PBE predicts that a (010) slab of SnSi2CGe2 [No. 44] (film thickness 3.9 Å) (remark: doubtful: the k-mesh, or the interpolation on it, may be too coarse) has a DOS near EF (about ±0.2 eV) of 0.400 states/eV per atom.
PBEsol gives a (311) slab of gold (Au) (film thickness 8.6 Å) a workfunction of 5.15 eV. Experimentally, Au (Fm-3m) has a work function of 5.1 eV (approximate value).
PBEsol gives Sb on the S site (next to 1 Be and 3 Zn) in Mg2BeZn2S5 [No. 160] (substitution level 1/20) (remark: doubtful: the moment doesn't fit the electron count, so bands are partly filled on this k-mesh) a calculated widest band gap in the vicinity of the Fermi level of 1.248 eV and a calculated energy gap between occupied and unoccupied states of 0.000 eV.
PBEsol predicts that ordered In0.5Ga0.5AlO3 [No. 1] (remark: doubtful: it relaxed to a cell whose proportions differ from the given one's by over 8%) has a calculated widest band gap in the vicinity of the Fermi level of 2.102 eV and a calculated energy gap between occupied and unoccupied states of 2.102 eV.
HSE06@PBE predicts that a 2D form of ordered W0.5Mo0.5Te2 [No. 59] (2 ML) has an ionization energy of 4.81 eV.
PBEsol predicts that a (10-10) slab of Li6AgZn [No. 166] (film thickness 3.9 Å) has a mean nearest-neighbour distance of 2.638 Å, a film thickness measured between the outermost atomic centers of 4.238 Å and a shortest interatomic contact of 2.522 Å.
PBE predicts that the (100) surface of CoPdGe2 [P21] (9.5 Å film) has a workfunction of 4.62 eV.
PBE predicts that ordered Hf0.25Zr0.25Ti0.5O2 [No. 82] has a calculated band gap Eg of 3.14 eV.
PBE predicts that FeNi2 [No. 139] has a net magnetic moment μ of 1.28 μ_B/atom. Experimentally, FeNi2 (alloy, Fm-3m) has a saturation moment per atom of 1.444 μB (2 K, SQUID).
r²SCAN predicts that a (110) slab of MoCrAl [No. 107] (film thickness 11.0 Å) (remark: doubtful: it includes the strain energy of another functional's geometry) has a surface energy of 2.35 J m-2.
PBE+D3(BJ) gives GeSeS [No. 46] a S–neighbour distance averaged over the 2 closest atoms of 2.254 Å.
PBE+D3(BJ)+SOC gives Sr3In [No. 225] a DOS near EF (about ±0.4 eV) of 0.771 states/eV per atom.
PBEsol gives TiGe2O6 [C2] an ε∞ (isotropic average) of 3.263 and an orientationally averaged refractive index in the long-wavelength limit of 1.806.
r²SCAN gives SnC3Si20 [No. 156] (remark: doubtful: it includes the strain energy of another functional's geometry) a mixing enthalpy with respect to P3m1 SnSi5 and P3m1 CSi5 of -3.503 meV/atom.
PBE gives a neutral In-on-Al antisite (site 2 of 2) in ScInAl2O6 [No. 146] (40-atom supercell, referenced to the pure elements) (remark: doubtful: it includes the strain energy of another functional's geometry) a ΔEf of 4.91 eV.
GW (G₀W₀@PBE) gives potassium aluminium tetrafluoride (KAlF4) [No. 127] a calculated band gap Eg of 11.47 eV.